DFT (PBEsol) run on Ag₃AuHg₄Te₄I₄ (space group #6) finished: formation energy = -0.21 eV atom⁻¹
DFT-LDA run on ordered GaP₀.₄Sb₀.₆ (space group #44) finished: formation energy = -0.19 eV atom⁻¹
DFT (PBE) run on ScBN₂ (space group #12) finished: formation energy = -1.06 eV atom⁻¹
DFT (PBE) run on LuNi₂B₂C (space group #139) finished: formation energy = -0.51 eV atom⁻¹
r2SCAN meta-GGA run on RuNiGeSi (space group #6) finished: formation energy = -0.44 eV atom⁻¹
SevenNet-l3i5 (machine-learned potential) run on Li2PdP2O7 (space group Imma) finished: formation energy = -1.98 eV atom⁻¹
optB88-vdW run on Ge₂Sb₄Se₃Te₅ (space group #8) finished: formation energy = -0.18 eV atom⁻¹
r2SCAN meta-GGA run on MnP-type CrP finished: formation energy = -0.43 eV atom⁻¹ [observed: formation enthalpy -124.2 kJ/mol (298.15 K, chemical vapour transport equilibria)]
DFT (PBE) run on RuCuAl₂ (space group #67) (remark: doubtful: it includes the strain energy of another functional's geometry) finished: formation energy = -0.48 eV atom⁻¹
SevenNet-l3i5 (machine-learned potential) run on Pd₂Ni₃ (space group #12) finished: formation energy = 0.03 eV atom⁻¹
r2SCAN meta-GGA run on ordered Hf₀.₂Zr₀.₈O₂ (space group #87) (remark: doubtful: it includes the strain energy of another functional's geometry) finished: formation energy = -3.77 eV atom⁻¹
DFT (PBEsol) run on ordered Si₁.₅Ge₁.₅N₄ (space group #6) finished: formation energy = -0.67 eV atom⁻¹
PBE+D3(BJ) run on clinopyroxene MgGeO3 (space group C2/c) (remark: doubtful: it includes the strain energy of another functional's geometry) finished: formation energy = -2.12 eV atom⁻¹ [observed: MgGeO3 (phase not stated): formation enthalpy -1208.3 kJ/mol, or -2.5046 eV/atom (298 K)]
DFT-LDA run on Hf₂TiSe₆ (space group #12) (remark: doubtful: it includes the strain energy of another functional's geometry) finished: formation energy = -1.24 eV atom⁻¹
SevenNet-l3i5 (machine-learned potential) run on BaSrF₂Cl₂ (space group #74) finished: formation energy = -3.29 eV atom⁻¹
DFT (PBE) run on RhWO2S2 (space group Cmmm) (remark: doubtful: it includes the strain energy of another functional's geometry) finished: formation energy = -0.82 eV atom⁻¹
DFT (PBEsol) run on Cs₆YSc₂As₃Se₃ (space group #189) finished: formation energy = -0.63 eV atom⁻¹
r2SCAN meta-GGA run on TiSn2S6 (space group C2/m), sheet, 1 layer (remark: doubtful: it includes the strain energy of another functional's geometry) finished: formation energy = -0.78 eV atom⁻¹
DFT (PBEsol) run on CuRu₃ (space group #221) finished: formation energy = 0.39 eV atom⁻¹
vdW-DF-C09 run on Pd₅PtGa₂ (space group #139) (remark: doubtful: it includes the strain energy of another functional's geometry) finished: formation energy = -0.44 eV atom⁻¹
PBE+D3 run on ordered Cd₀.₅Hg₀.₅Cl₂ (space group #12) (remark: doubtful: it includes the strain energy of another functional's geometry) finished: formation energy = -0.93 eV atom⁻¹
DFT-LDA run on NbTe₄ (space group #124) finished: formation energy = -0.34 eV atom⁻¹
DFT (PBEsol) run on CoNiSi₂ (space group #123) finished: formation energy = -0.44 eV atom⁻¹
DFT (PBEsol) run on PdNiGe₂ (space group #31) finished: formation energy = -0.40 eV atom⁻¹
DFT (PBEsol) run on Ge₂NPO (space group #9) finished: formation energy = -0.40 eV atom⁻¹
PBE+rVV10L run on ordered Ge₀.₇Si₀.₃ (space group #160) (remark: doubtful: it includes the strain energy of another functional's geometry) finished: formation energy = 0.03 eV atom⁻¹
DFT (PBE) run on CsK₃Li₂La₂Cl₁₂ (space group #115) finished: formation energy = -2.12 eV atom⁻¹
DFT (PBE) run on ZrSi₂O₆ (space group #21) (remark: doubtful: it includes the strain energy of another functional's geometry) finished: formation energy = -2.95 eV atom⁻¹
PET-MAD-S 1.6 (machine-learned potential) run on MgZn₃Sn₂Si₂N₈ (space group #5) finished: formation energy = -0.63 eV atom⁻¹
DFT (PBE) run on 4H-ZnS (space group P63mc) finished: formation energy = -0.82 eV atom⁻¹ [observed: ZnS (phase not stated): formation enthalpy -1.07 eV/atom (298 K)]
DFT (PBE) run on HfNiSi₂ (space group #31) finished: formation energy = -0.57 eV atom⁻¹
DFT (PBEsol) run on Li₄AlGa₃O₈ (space group #1) finished: formation energy = -2.28 eV atom⁻¹